According to r2SCAN, ScCo in Pm$\bar{3}$m, #221 has a largest atomic moment of 1.19 μB, a magnetisation of 0.00 T and a size of the spin polarisation at Fermi level of 0.00 %.
In the lab, Ni2SiO4 (Pnma) shows an ordered moment of 2.08 μB (for Ni, 2 K, neutron powder diffraction). According to r2SCAN+U, gamma-Ni$_2$SiO$_4$ has a largest atomic moment of 1.70 μB, a magnetisation of 0.00 T and a lead of parallel spins over the best other order of -2.1 meV per magnetic atom.
At the r2SCAN level, wadsleyite-type Mn$_2$GeO$_4$ shows a largest atomic moment of 4.18 μB, a magnetisation of 0.00 T and a lead of parallel spins over the best other order of -75 meV per magnetic atom.
According to r2SCAN, FeAs$_2$S$_4$ in Pnma, #62 has a largest atomic moment of 3.36 μB, a magnetisation of 0.00 T and a lead of parallel spins over the best other order of -22 meV per magnetic atom.